Simulation summary

With rev-vdW-DF2, we obtain for NbO (Pm-3m) a computed bandgap energy of 0.0 eV. As measured, it has a band gap of 0 eV (a metal, no gap).
Calculations on hexagonal AuSrSb (P63/mmc) (lattice parameters set to BaAuSb values) with DFT (PBEsol) yield a computed bandgap energy of 0.0 eV.
Calculations on antifluorite Na2Te (uniaxially strained by +1.6% along [110], zero transverse strain) with GW (G₀W₀@PBE) yield a computed bandgap energy of 3.4 eV.
With HSE06@PBE, we obtain for AlBAs2 (P-4m2) (+1% uniaxial strain along [100]) a computed bandgap energy of 1.3 eV.
Calculations on rhombohedral AuPt (R-3m) with DFT (r2SCAN) yield a computed bandgap energy of 0.0 eV. Experiment gives Au0.5Pt0.5 (alloy) a band gap of 0 eV (metallic, no gap).
With HSE06@PBE, we obtain for orthorhombic Al3NP2 (Imm2) a computed bandgap energy of 1.1 eV.
Calculations on zinc-blende CdSe (pressure: 3 GPa) with DFT-LDA yield a computed bandgap energy of 0.5 eV. Experiment gives CdSe (sphalerite, F-43m) at ambient pressure a band gap of 1.7 eV (300 K, direct).
With GW (G₀W₀@PBE), we obtain for rock-salt SrSe (Fm-3m) a computed bandgap energy of 3.5 eV. In experiments on it, the band gap is 3.81 eV (NaCl type, single crystal, 2 K, indirect, X conduction band to Γ valence band).